DFT results

Task: estimate the PBE result for V4Si3Sb5 (space group P-4m2).
Answer: net magnetization 0.00 μB per atom

Task: estimate the PBE result for BaPbTi$_{2}$O$_{6}$ (space group Imm2) (biaxially strained by -1% in the (001) plane).
Answer: lattice parameter a 5.695 Å, b lattice parameter 7.789 Å, lattice parameter c 5.903 Å, density 6.802 g/cm^3, ⟨d$_{NN}$⟩ 2.015 Å and minimum first-shell distance around Ti 1.836 Å

Task: estimate the PET-OMat-S (machine-learned potential) result for MnFe$_{2}$Ni$_{3}$ (space group P4/mmm) (biaxially strained by -0.8% in the (001) plane).
Answer: strain-induced change in total energy 0.715 meV atom⁻¹ and mean biaxial stress (tension positive) -1.303 GPa

Q: What does PBE give for Ho2Co5B4 (space group C2/m)?
A: The ΔE$_{f}$ is -0.43 eV/atom.

Q: What does PBEsol give for Fe$_{6}$PtNi (space group P4/mmm)?
A: The volume is 11.8 Å³/atom.

Task: estimate the LDA result for MnCoAs$_{4}$ (space group P2/m) (+2% (001) biaxial strain, out-of-plane dimension fixed).
Answer: electronic density of states near the Fermi level (within about 0.2 eV) 0.556 states/eV per atom, spin polarization ratio near the Fermi energy -56.44 % and highest spin magnetic moment among all atomic sites 0.652 Bohr magnetons

Q: What does PBEsol give for CsNdTe$_{2}$ (space group R$\bar{3}$m)?
A: The density is 5.517 g/cm^3, the ⟨d$_{NN}$⟩ is 3.306 Å, the lattice parameter a is 4.594 Å, the lattice parameter c is 26.30 Å and the mean bond length between the Cs site and its 6 nearest neighbours is 3.772 Å.
Measurements on CsNdTe2 (R-3m) find a = 4.614, c = 26.539 Å (single crystal, single-crystal X-ray diffraction).

Q: What does PBE give for Ca$_{2}$N (space group R$\bar{3}$m) (at 4.5 GPa)?
A: The lattice parameter a is 3.514 Å, the lattice parameter c is 18.18 Å, the density is 2.412 g/cm^3, the ⟨d$_{NN}$⟩ is 2.384 Å, the minimum first-shell distance around Ca is 2.384 Å and the first-shell Ca bond distance (max.) is 2.384 Å.
Measurements on Ca2N (anti-CdCl2 type, R-3m) at ambient pressure find a = 3.638 Å.